Relaxed structures from a DFT study of Li on Zr's site in ZrSiO4 (I41/amd)

They can include metastable forms and reference structures, such as a clean host or a free molecule. Learned potentials proposed many of the starting structures, and made any amorphous part.

A periodic cell (LiO168Si42Zr41, charge -3), relaxed in r2SCAN:
252
Lattice="-13.2452 0 5.988 -6.6226 -13.2452 0 3.3113 3.3113 14.9701" pbc="T T T"
O -4.488 -8.277 0.359
Si -3.304 -4.96 0.75
O -6.624 -10.41 1.137
O -6.622 -12.858 1.235
O -9.932 -12.82 1.818
O -3.286 -6.163 1.835
O -3.312 -3.737 1.82
Si -6.624 -11.569 2.233
Si -6.623 -4.988 2.234
Zr -3.312 -1.655 2.25
O -1.225 -1.673 2.681
O -5.398 -1.637 2.68
O -7.934 -8.278 2.848
O -5.313 -8.277 2.848
O -12.033 -11.611 3.317
O -7.84 -11.583 3.333
O -7.839 -4.972 3.332
O -5.407 -4.974 3.333
Zr -9.931 -11.574 3.74
Si -6.624 -8.278 3.745
Zr -9.929 -4.984 3.743
Zr -3.318 -4.982 3.744
Si -6.622 -1.653 3.743
O -9.982 -9.521 4.2
O -9.982 -7.037 4.201
O -3.268 -7.035 4.202
O -9.935 -2.878 4.167
O -3.314 -2.877 4.173
O -3.306 -0.435 4.173
O -13.212 -9.499 4.803
O -13.212 -7.05 4.804
O -6.621 -2.871 4.816
O -6.625 -0.436 4.822
O -0.001 -0.44 4.818
O -6.624 -9.496 4.857
O -6.624 -7.06 4.857
Zr -13.245 -11.581 5.234
Zr -6.626 -11.572 5.231
Si -9.952 -8.279 5.237
Zr -13.243 -4.96 5.236
Zr -6.622 -4.983 5.233
Si -9.933 -1.66 5.239
Si -3.31 -1.656 5.241
O -17.754 -11.611 5.652
O -15.324 -11.59 5.669
O -11.159 -11.608 5.672
O -8.715 -11.595 5.675
O -8.714 -4.961 5.674
O -4.531 -4.961 5.675
O -2.084 -4.951 5.677
O -11.156 -4.947 5.674
O -15.287 -8.279 6.251
O -11.159 -8.279 6.333
O -8.73 -8.28 6.316
O -4.523 -8.278 6.318
O -11.148 -1.664 6.315
O -8.713 -1.66 6.311
O -4.529 -1.654 6.316
O -2.091 -1.658 6.315
Si -16.551 -11.594 6.736
Si -9.938 -11.594 6.738
Zr -13.267 -8.273 6.737
Zr -6.629 -8.277 6.724
Si -9.935 -4.962 6.74
Si -3.309 -4.963 6.741
Zr -6.623 -1.658 6.732
Zr -13.248 -1.63 6.73
O -13.239 -10.374 7.16
O -6.627 -10.372 7.175
O -13.239 -6.178 7.162
O -6.628 -6.185 7.173
O -13.244 -3.739 7.16
O -6.626 -3.743 7.163
O -6.624 0.431 7.166
O -0.001 0.432 7.166
O -16.535 -10.393 7.822
O -9.94 -10.376 7.812
O -9.939 -6.183 7.813
O -3.308 -6.185 7.809
O -9.929 -3.746 7.817
O -3.31 -3.742 7.811
O -9.933 0.424 7.804
O -3.312 0.433 7.811
Si -13.247 -11.591 8.233
Zr -16.664 -8.277 8.184
Zr -9.949 -8.279 8.225
Zr -3.317 -8.277 8.234
Si -13.244 -4.957 8.231
Si -6.625 -4.962 8.235
Zr -9.939 -1.653 8.235
Zr -3.311 -1.659 8.243
Si -0.003 1.651 8.238
O -14.484 -8.278 8.638
O -12.034 -8.279 8.673
O -7.855 -8.279 8.656
O -5.411 -8.283 8.658
O -12.019 -1.673 8.671
O -7.845 -1.658 8.655
O -5.406 -1.653 8.658
O -1.216 -1.653 8.658
O -18.653 -11.583 9.32
O -14.462 -11.598 9.31
O -12.026 -11.588 9.306
O -14.457 -4.951 9.311
O -12.023 -4.964 9.306
O -7.845 -4.962 9.307
O -5.402 -4.961 9.297
O -1.224 1.646 9.308
O 1.218 1.653 9.309
Zr -16.565 -11.571 9.729
Si -13.279 -8.279 9.719
Si -6.634 -8.282 9.726
Zr -9.928 -4.969 9.735
Zr -3.306 -4.969 9.746
Si -13.246 -1.657 9.731
Si -6.627 -1.655 9.729
Si 0.005 -1.653 9.729
Zr -3.313 1.651 9.735
O -3.313 -0.434 10.143
O -16.515 -9.519 10.19
O -9.936 -9.504 10.155
O -9.937 -7.061 10.155
O -3.313 -7.07 10.15
O -9.93 -2.876 10.161
O -3.309 -2.863 10.152
O -9.931 -0.435 10.154
O -13.263 -9.498 10.801
O -6.645 -9.506 10.792
O -13.263 -7.061 10.8
O -6.634 -7.06 10.793
O -13.241 -2.875 10.809
O -6.629 -2.875 10.796
O -6.635 -0.431 10.794
O 0.015 -0.429 10.794
Si -16.55 -8.277 11.225
Si -9.936 -8.283 11.226
Si -3.313 -8.288 11.232
Zr -13.248 -4.968 11.225
Zr -6.603 -4.969 11.236
Si -9.928 -1.651 11.229
Si -3.31 -1.647 11.235
Zr -6.628 1.654 11.227
Zr -0.002 1.656 11.234
O -11.155 -4.971 11.646
O -4.526 -4.965 11.612
O -2.087 -4.966 11.609
O -17.779 -11.599 11.661
O -15.335 -11.604 11.66
O -8.719 -4.97 11.652
O -4.534 1.641 11.654
O -2.099 1.637 11.654
O 2.093 1.675 11.655
O -15.336 -8.278 12.315
O -11.161 -8.286 12.29
O -8.718 -8.282 12.298
O -4.556 -8.323 12.265
O -11.152 -1.65 12.296
O -8.712 -1.653 12.302
O -4.552 -1.614 12.269
O -2.068 -1.611 12.268
Zr -13.252 -8.278 12.72
Zr -6.609 -8.273 12.723
Si -9.937 -4.973 12.726
Si -3.304 -4.967 12.721
Zr -13.243 -1.652 12.722
Zr -6.605 -1.663 12.727
Zr -0.013 -1.664 12.728
Si -9.935 1.65 12.726
Si -3.316 1.624 12.736
O -13.247 -10.369 13.149
O -6.64 -10.374 13.145
O -13.236 -6.186 13.146
O -6.616 -6.184 13.135
O -6.617 -3.751 13.135
O -13.232 -3.746 13.148
O -6.636 0.441 13.146
O 0.013 0.44 13.145
O -3.308 -6.278 13.618
O -3.306 -3.659 13.623
O -16.557 -10.375 13.796
O -9.94 -10.379 13.785
O -9.955 -6.199 13.787
O -9.954 -3.744 13.786
O -9.938 0.432 13.802
O -3.315 0.418 13.815
Zr -9.934 -8.288 14.218
Si -13.233 -4.966 14.222
Si -6.604 -4.968 14.234
Zr -9.931 -1.663 14.223
Si -6.627 1.655 14.221
Si -0.002 1.656 14.222
Zr -3.313 -8.17 14.271
Zr -3.309 -1.764 14.273
O -14.464 -8.28 14.646
O -12.029 -8.283 14.637
O -7.855 -8.282 14.648
O -5.428 -8.301 14.632
O -12.024 -1.652 14.64
O -5.425 -1.634 14.634
O -1.195 -1.634 14.635
O -7.853 -1.653 14.651
O -7.893 -4.968 15.232
O -14.46 -4.966 15.278
O -12.019 -4.969 15.296
O -5.444 -4.966 15.33
O -7.849 1.658 15.292
O -5.41 1.659 15.294
O -1.22 1.658 15.294
O 1.215 1.654 15.295
Si -13.243 -8.281 15.716
Si -6.63 -8.285 15.718
Zr -9.912 -4.972 15.729
Li -3.307 -4.951 15.717
Si -6.627 -1.648 15.72
Zr -3.312 1.629 15.713
Zr -9.936 1.662 15.724
O -16.559 -9.501 16.128
O -9.942 -9.506 16.136
O -9.943 -7.07 16.14
O -9.939 -2.866 16.14
O -3.31 -2.837 16.109
O -9.939 -0.429 16.146
O -3.311 -0.39 16.202
O -13.233 -9.503 16.782
O -13.237 -7.06 16.782
O -6.647 -7.082 16.802
O -13.236 -2.874 16.782
O -6.645 -2.851 16.804
O -6.624 -0.422 16.786
Si -9.939 -8.289 17.212
Zr -13.245 -4.968 17.223
Zr -6.517 -4.968 17.166
Si -9.937 -1.65 17.218
Zr -6.621 1.658 17.221
O -11.14 -4.965 17.648
O -8.695 -4.965 17.616
O -8.717 1.671 17.643
O -4.535 1.671 17.648
O -15.316 -8.323 18.254
O -11.157 -8.282 18.287
O -11.156 -1.654 18.288
O -8.718 -1.636 18.289
Zr -13.262 -8.271 18.713
Si -9.899 -4.962 18.702
Si -9.934 1.688 18.725
O -13.249 -6.184 19.124
O -13.249 -3.75 19.123
O -6.615 2.871 19.138
O -9.936 0.447 19.776
O -9.932 2.894 19.805
Si -13.262 -4.967 20.22
O -12.013 -1.654 20.639

A periodic cell (LiO168Si42Zr41, charge -1), relaxed in r2SCAN with forces of up to 0.13 eV/Å left:
252
Lattice="-13.2452 0 5.988 -6.6226 -13.2452 0 3.3113 3.3113 14.9701" pbc="T T T"
Si -3.302 -4.975 0.756
O -6.628 -10.425 1.127
O -6.629 -12.87 1.227
O -9.95 -12.817 1.822
O -3.346 -6.182 1.847
O -3.302 -3.748 1.821
Si -6.632 -11.58 2.231
Si -6.629 -4.986 2.221
Zr -3.312 -1.653 2.245
O -5.313 -8.276 2.744
O -1.226 -1.678 2.672
O -5.403 -1.644 2.677
O -7.905 -8.282 2.803
O -12.046 -11.584 3.328
O -7.847 -11.587 3.328
O -7.84 -4.972 3.317
O -5.412 -4.975 3.316
Zr -9.939 -11.579 3.742
Si -6.602 -8.278 3.718
Zr -9.93 -4.982 3.738
Zr -3.324 -4.956 3.742
Si -6.624 -1.659 3.745
O -9.979 -9.516 4.191
O -9.975 -7.044 4.19
O -3.255 -7.049 4.222
O -9.935 -2.879 4.168
O -3.32 -2.874 4.169
O -3.316 -0.434 4.167
O -13.307 -9.485 4.836
O -6.591 -9.49 4.83
O -13.312 -7.075 4.828
O -6.593 -7.064 4.83
O -6.621 -2.877 4.819
O -6.632 -0.441 4.821
O -0.001 -0.442 4.808
Zr -13.26 -11.601 5.236
Zr -6.635 -11.576 5.226
Si -9.963 -8.28 5.233
Zr -13.248 -4.962 5.233
Zr -6.625 -4.982 5.231
Si -9.932 -1.66 5.239
Si -3.315 -1.651 5.238
O -17.767 -11.596 5.653
O -15.342 -11.555 5.675
O -11.174 -11.596 5.679
O -8.726 -11.596 5.671
O -11.161 -4.968 5.672
O -8.712 -4.968 5.666
O -4.527 -4.968 5.66
O -2.083 -4.956 5.666
O -11.195 -8.28 6.312
O -8.742 -8.28 6.311
O -4.52 -8.278 6.334
O -11.148 -1.667 6.315
O -8.712 -1.659 6.315
O -4.532 -1.652 6.314
O -2.093 -1.657 6.308
O -15.767 -8.267 6.361
Si -16.569 -11.567 6.744
Si -9.946 -11.593 6.74
Zr -13.264 -8.281 6.723
Zr -6.628 -8.276 6.721
Si -9.934 -4.969 6.734
Si -3.307 -4.968 6.73
Zr -13.248 -1.658 6.732
Zr -6.621 -1.662 6.739
O -13.272 -10.364 7.164
O -6.638 -10.362 7.163
O -13.265 -6.204 7.159
O -6.612 -6.187 7.169
O -13.248 -3.762 7.151
O -6.609 -3.748 7.171
O -6.629 0.438 7.162
O -0.001 0.444 7.151
O -16.612 -10.358 7.833
O -9.947 -10.373 7.812
O -9.938 -6.189 7.807
O -3.308 -6.185 7.81
O -9.926 -3.751 7.81
O -3.314 -3.747 7.801
O -9.934 0.445 7.806
O -3.321 0.434 7.82
Si -13.26 -11.589 8.235
Si -6.631 -11.586 8.228
Zr -9.936 -8.283 8.224
Si -13.251 -4.975 8.227
Si -6.609 -4.969 8.244
Zr -9.935 -1.653 8.229
Zr -3.31 -1.655 8.234
Zr -3.317 -8.285 8.252
Zr -16.587 -8.269 8.362
O -14.461 -8.284 8.622
O -12.035 -8.287 8.643
O -1.219 -1.623 8.635
O -7.853 -8.264 8.655
O -5.411 -8.285 8.655
O -12.019 -1.677 8.659
O -7.838 -1.65 8.663
O -5.399 -1.665 8.659
O -18.661 -11.596 9.317
O -14.476 -11.597 9.308
O -12.035 -11.585 9.304
O -14.469 -4.972 9.301
O -12.026 -4.978 9.294
O -7.833 -4.969 9.31
O -5.391 -4.968 9.327
O -1.23 1.648 9.301
O 1.213 1.663 9.3
Zr -16.579 -11.597 9.733
Si -13.253 -8.286 9.717
Si -6.63 -8.271 9.725
Zr -9.923 -4.97 9.727
Zr -3.293 -4.967 9.71
Si -13.245 -1.66 9.722
Si -6.616 -1.66 9.733
Si 0.004 -1.631 9.702
Zr -3.319 1.643 9.738
O -9.938 -7.068 10.146
O -3.266 -2.878 10.136
O -9.931 -0.441 10.146
O -16.499 -9.505 10.21
O -9.937 -9.505 10.151
O -3.352 -7.067 10.177
O -9.923 -2.879 10.15
O -3.345 -0.449 10.181
O -13.26 -9.503 10.793
O -6.66 -9.5 10.785
O -13.256 -7.067 10.786
O -6.609 -7.052 10.799
O -13.243 -2.879 10.794
O -6.621 -2.879 10.804
O -6.589 -0.445 10.811
O 0.007 -0.42 10.787
Si -9.932 -8.285 11.223
Si -3.324 -8.312 11.236
Zr -13.24 -4.968 11.208
Si -9.924 -1.659 11.221
Si -3.296 -1.684 11.242
Zr -6.63 1.647 11.228
Zr -0.004 1.672 11.224
Si -16.535 -8.278 11.272
Zr -6.609 -4.964 11.253
O -2.054 -5.061 11.543
O -11.146 -4.97 11.634
O -8.708 -4.974 11.645
O 2.09 1.663 11.647
O -17.779 -11.595 11.651
O -15.336 -11.614 11.657
O -4.482 -4.815 11.713
O -4.536 1.65 11.658
O -2.098 1.64 11.652
O -4.566 -8.392 12.266
O -15.322 -8.277 12.341
O -11.158 -8.289 12.287
O -8.714 -8.28 12.294
O -4.489 -1.785 12.349
O -11.147 -1.655 12.287
O -8.705 -1.653 12.294
O -2.066 -1.65 12.294
Zr -13.238 -8.283 12.725
Zr -6.612 -8.278 12.723
Si -3.218 -5.129 12.671
Si -9.931 -4.971 12.715
Zr -6.611 -1.669 12.733
Zr -13.24 -1.642 12.704
Zr 0.009 -1.621 12.695
Si -9.937 1.647 12.723
Si -3.314 1.642 12.73
O -13.25 -10.377 13.145
O -6.647 -10.373 13.142
O -13.225 -6.187 13.118
O -6.607 -6.182 13.137
O -6.648 -3.752 13.148
O -13.224 -3.738 13.122
O -6.615 0.431 13.149
O 0.01 0.447 13.144
O -3.371 -6.386 13.579
O -16.556 -10.375 13.789
O -9.935 -10.375 13.793
O -9.943 -6.196 13.78
O -2.705 -3.91 13.777
O -9.937 -3.746 13.779
O -9.939 0.43 13.797
O -3.314 0.425 13.809
Zr -9.932 -8.278 14.213
Si -13.222 -4.963 14.181
Si -6.607 -4.971 14.24
Zr -9.93 -1.663 14.213
Si -6.622 1.65 14.222
Si -0.005 1.662 14.222
Zr -3.328 -8.266 14.277
Zr -3.287 -1.648 14.298
O -12.026 -8.292 14.63
O -7.861 -8.275 14.649
O -5.436 -8.318 14.637
O -7.843 -1.655 14.642
O -12.022 -1.629 14.62
O -5.411 -1.643 14.638
O -1.19 -1.634 14.633
O -14.462 -8.274 14.656
O -1.761 -4.587 14.718
O -14.45 -4.966 15.236
O -12.01 -4.969 15.259
O -7.88 -4.985 15.259
O -5.432 -4.944 15.315
O -7.845 1.652 15.29
O -5.404 1.657 15.293
O -1.224 1.656 15.293
O 1.213 1.654 15.293
Si -13.235 -8.289 15.716
Si -6.639 -8.284 15.721
Zr -9.905 -4.973 15.716
Si -6.624 -1.654 15.719
Zr -9.935 1.649 15.713
Zr -3.314 1.668 15.723
Li -3.589 -5.094 15.945
O -16.553 -9.507 16.116
O -9.944 -9.494 16.147
O -9.949 -7.064 16.137
O -9.941 -2.875 16.135
O -3.336 -2.809 16.057
O -9.927 -0.438 16.14
O -3.299 -0.392 16.168
O -13.242 -2.864 16.732
O -13.228 -9.509 16.785
O -13.217 -7.065 16.776
O -6.644 -7.076 16.801
O -6.647 -2.859 16.801
O -6.623 -0.428 16.786
Zr -13.212 -4.964 17.132
Si -9.949 -8.274 17.219
Zr -6.54 -4.966 17.179
Si -9.93 -1.658 17.209
Zr -6.623 1.653 17.218
O -11.151 -4.99 17.619
O -8.711 -4.967 17.649
O -8.718 1.657 17.638
O -4.533 1.66 17.645
O -15.32 -8.354 18.25
O -11.168 -8.273 18.294
O -8.72 -1.666 18.292
O -11.153 -1.648 18.276
Zr -13.272 -8.279 18.712
Si -9.941 -4.972 18.701
Si -9.937 1.659 18.714
O -13.19 -3.708 19.006
O -13.35 -6.162 19.095
O -6.615 2.873 19.14
O -9.941 0.424 19.771
O -9.93 2.857 19.806
Si -13.439 -4.88 20.068
O -12.017 -1.677 20.639

A periodic cell (LiO168Si42Zr41, atomic moments summing to 0.9 μB), relaxed in r2SCAN:
252
Lattice="-13.2452 0 5.988 -6.6226 -13.2452 0 3.3113 3.3113 14.9701" pbc="T T T"
O -4.489 -8.272 0.348
Si -3.339 -4.961 0.751
O -6.619 -12.91 1.216
O -6.625 -10.505 1.154
O -9.927 -12.812 1.806
O -3.266 -6.17 1.82
O -3.362 -3.731 1.812
Zr -3.288 -1.64 2.229
Si -6.623 -11.655 2.251
O -5.395 -1.473 2.582
Si -6.623 -4.264 2.745
O -1.224 -1.691 2.676
O -7.912 -8.278 2.798
O -5.33 -8.272 2.809
O -12.041 -11.621 3.32
O -7.842 -11.641 3.336
O -7.872 -5.113 3.283
O -5.377 -5.117 3.285
Si -6.62 -1.562 3.626
Zr -9.926 -11.579 3.736
Si -6.624 -8.312 3.728
Zr -9.949 -4.993 3.741
Zr -3.299 -4.995 3.737
O -6.622 -3.144 4.096
O -9.88 -2.875 4.145
O -9.971 -9.519 4.192
O -9.968 -7.043 4.197
O -3.277 -7.039 4.197
O -3.368 -2.879 4.15
O -3.327 -0.441 4.169
O -13.217 -9.5 4.795
O -6.626 -9.529 4.837
O -13.219 -7.044 4.812
O -0.005 -0.457 4.818
O -6.63 -7.121 4.884
O -6.62 -0.582 4.886
Zr -13.246 -11.561 5.227
Zr -6.625 -11.599 5.234
Si -9.945 -8.284 5.238
Zr -13.252 -4.964 5.243
Si -9.899 -1.669 5.233
Si -3.342 -1.666 5.231
Zr -6.624 -5.153 5.309
O -17.751 -11.62 5.65
O -15.317 -11.596 5.666
O -11.171 -11.61 5.664
O -8.721 -11.594 5.668
O -8.701 -4.96 5.675
O -4.548 -4.963 5.679
O -11.153 -4.939 5.665
O -2.098 -4.94 5.67
O -15.286 -8.282 6.26
O -11.157 -8.276 6.328
O -8.723 -8.282 6.318
O -4.53 -8.274 6.32
O -11.119 -1.676 6.306
O -8.661 -1.709 6.295
O -4.577 -1.703 6.3
O -2.122 -1.664 6.308
Si -16.546 -11.599 6.735
Si -9.945 -11.589 6.727
Zr -13.261 -8.262 6.744
Zr -6.628 -8.332 6.749
Si -9.935 -4.953 6.736
Si -3.315 -4.954 6.74
Zr -13.233 -1.671 6.716
Zr -6.624 -1.581 6.853
O -13.24 -10.36 7.146
O -6.62 -3.723 7.086
O -6.625 -10.388 7.173
O -13.25 -6.173 7.157
O -6.623 -6.182 7.203
O -13.252 -3.752 7.151
O -0.005 0.422 7.165
O -6.624 0.461 7.182
O -16.546 -10.394 7.818
O -9.942 -10.372 7.806
O -9.933 -6.172 7.806
O -3.316 -6.168 7.818
O -9.929 -3.738 7.813
O -3.313 -3.734 7.817
O -9.911 0.414 7.795
O -3.331 0.432 7.796
Si -13.25 -11.549 8.243
Zr -16.65 -8.277 8.195
Zr -9.948 -8.265 8.222
Zr -3.315 -8.267 8.232
Si -13.247 -4.961 8.234
Si -6.62 -4.912 8.226
Zr -9.953 -1.652 8.242
Zr -3.293 -1.647 8.227
Si -0.003 1.637 8.237
O -14.482 -8.272 8.642
O -12.034 -8.261 8.67
O -7.85 -8.281 8.656
O -5.407 -8.282 8.66
O -12.021 -1.689 8.664
O -7.835 -1.639 8.685
O -5.402 -1.63 8.687
O -1.22 -1.649 8.656
O -18.65 -11.642 9.323
O -14.464 -11.575 9.314
O -12.027 -11.564 9.307
O -12.025 -4.959 9.302
O -14.461 -4.942 9.309
O -7.84 -4.9 9.294
O -5.401 -4.899 9.297
O -1.225 1.649 9.303
O 1.217 1.655 9.308
Zr -16.568 -11.57 9.732
Zr -9.938 -11.558 9.711
Si -13.276 -8.261 9.72
Si -6.63 -8.266 9.727
Zr -9.94 -4.95 9.725
Zr -3.306 -4.949 9.724
Si -13.246 -1.671 9.729
Si 0.004 -1.645 9.726
Si -6.62 -1.632 9.767
O -9.929 -7.032 10.143
O -3.309 -0.403 10.133
O -16.53 -9.514 10.184
O -9.937 -9.475 10.152
O -3.32 -7.033 10.171
O -9.929 -2.861 10.161
O -3.307 -2.847 10.165
O -9.932 -0.427 10.153
O -13.259 -9.476 10.803
O -6.635 -9.484 10.8
O -13.267 -7.042 10.801
O -6.624 -7.031 10.78
O -13.245 -2.882 10.811
O -6.612 -2.85 10.829
O -6.623 -0.41 10.82
O 0.005 -0.425 10.797
Zr -13.261 -11.558 11.229
Si -16.555 -8.277 11.226
Si -3.316 -8.27 11.235
Si -9.936 -8.248 11.217
Zr -13.25 -4.962 11.233
Zr -6.636 -4.953 11.237
Si -9.935 -1.638 11.231
Si -3.31 -1.609 11.209
Zr 0.007 1.672 11.222
O -11.159 -4.94 11.646
O -8.719 -4.937 11.648
O -4.538 1.696 11.642
O -2.092 1.694 11.639
O 2.094 1.672 11.649
O -17.781 -11.592 11.663
O -15.335 -11.592 11.663
O -4.531 -4.931 11.661
O -2.089 -4.935 11.667
O -15.342 -8.267 12.316
O -4.547 -8.284 12.285
O -11.16 -8.24 12.285
O -8.717 -8.239 12.289
O -11.151 -1.639 12.305
O -8.711 -1.634 12.303
O -4.521 -1.571 12.297
O -2.1 -1.571 12.296
Si -16.56 -11.58 12.726
Zr -13.256 -8.256 12.72
Zr -6.614 -8.262 12.723
Si -3.311 -5.105 12.7
Si -9.942 -4.923 12.719
Zr -13.246 -1.656 12.715
Zr 0.014 -1.653 12.715
Zr -6.634 -1.643 12.735
Si -3.314 1.749 12.69
O -13.258 -10.351 13.143
O -6.622 -10.366 13.134
O -6.631 -6.164 13.127
O -0.009 0.439 13.136
O -13.247 -6.168 13.155
O -13.248 -3.735 13.157
O -6.606 -3.729 13.151
O -6.611 0.449 13.154
O -3.317 -3.609 13.655
O -16.557 -10.361 13.8
O -9.938 -10.293 13.769
O -3.32 -6.241 13.761
O -9.956 -6.143 13.786
O -9.942 -3.704 13.786
O -9.931 0.45 13.805
O -3.314 0.541 13.794
Zr -9.938 -8.194 14.202
Si -13.243 -4.952 14.233
Si -6.62 -4.958 14.234
Zr -9.928 -1.632 14.229
Zr -3.307 -1.447 14.164
Si -6.628 1.675 14.213
Si 0.005 1.661 14.206
Zr -3.312 -8.249 14.279
O -14.47 -8.255 14.648
O -12.032 -8.255 14.637
O -7.855 -8.253 14.641
O -5.426 -8.297 14.629
O -12.022 -1.647 14.645
O -7.802 -1.623 14.64
O -5.341 -1.655 14.677
O -1.278 -1.654 14.669
O -3.291 -3.605 15.019
O -7.892 -4.957 15.244
O -14.468 -4.952 15.302
O -5.446 -4.967 15.321
O -12.025 -4.943 15.303
O 1.218 1.643 15.285
O -7.84 1.67 15.293
O -5.396 1.683 15.266
O -1.229 1.67 15.257
Si -13.248 -8.258 15.715
Si -6.63 -8.272 15.713
Zr -9.914 -4.926 15.729
Si -6.591 -1.643 15.728
Zr -9.937 1.679 15.717
Zr -3.309 1.799 15.67
Li -3.406 -5.395 15.855
O -16.556 -9.48 16.136
O -9.941 -9.417 16.094
O -9.928 -2.839 16.138
O -9.929 -0.41 16.146
O -9.948 -7.009 16.154
O -3.311 -0.393 16.215
O -13.255 -9.481 16.783
O -6.645 -7.073 16.803
O -13.238 -7.041 16.788
O -13.255 -2.859 16.794
O -6.667 -2.853 16.796
O -6.575 -0.409 16.783
Si -9.94 -8.234 17.211
Zr -13.219 -4.959 17.228
Zr -6.537 -4.963 17.182
Si -9.931 -1.628 17.217
Zr -6.64 1.681 17.204
O -8.696 -4.944 17.623
O -8.714 1.671 17.639
O -4.536 1.841 17.555
O -11.142 -4.932 17.653
O -15.329 -8.281 18.275
O -11.151 -8.291 18.292
O -11.157 -1.646 18.284
O -8.719 -1.623 18.292
Zr -13.264 -8.27 18.715
Si -9.9 -4.95 18.706
Si -9.934 1.673 18.714
O -13.233 -6.176 19.122
O -13.261 -3.734 19.133
O -6.6 2.87 19.138
O -9.935 0.436 19.769
O -9.929 2.878 19.793
Si -13.245 -4.962 20.219
O -12.062 -1.634 20.62
